Formula; Symmetry; System; Theory; Average volume per atom [Å³ per atom]; experiment
SnSi4Ge4C; Cm; -; GGA-PBEsol; 19.8; -
Mg5Pd4Co; P4/mmm; -; EAM (force field); 17.7; -
ZrMoSn2S8; C2/m; -; MACE-MPA-0 (machine-learned potential); 23.2; -
Bi2Si3O9; P6_3/m; +1.5% biaxial strain in the (10-10) plane; r²SCAN; 14.1; -
Ru3Mo3Ni2; P4mm; -; DFT-LDA; 13.1; -
CoCN2; P6_3/mmc; -; DFT-LDA; 8.3; -
MgPb3SnS5; R3m; -; MACE-MPA-0 (machine-learned potential); 24.8; -
SrGaSiH; P3m1; -1.2% biaxial strain in the (10-10) plane; PBEsol+D3; 17.5; unstrained SrGaSiH (P3m1): volume = 19.00 Å³/atom (diffraction)
As2SSe2; R-3m; at 4 GPa; r2SCAN+D3(BJ); 20.3; -
K2CO3; P2_1/m; -; GGA-PBEsol; 16.5; K2CO3 (P21/c): volume = 15.66 Å³/atom (diffraction)
MnAgGa2Te4; I-42m; -; r²SCAN; 31.4; -
K2Ge2Br4ICl; Pm; -; SevenNet-l3i5+D3(BJ) (machine-learned potential); 33.8; -
HfWS2Se2; Cm; -; r2SCAN+rVV10; 21.2; -
MgZnC; P42/mmc; -; HSE; 12.3; -
CaHF; P4_222; -; SCAN+rVV10; 13.3; -
Pb2Ti4O9F2; C2/m; -1% biaxial strain in the (010) plane; GGA-PBEsol; 12.2; -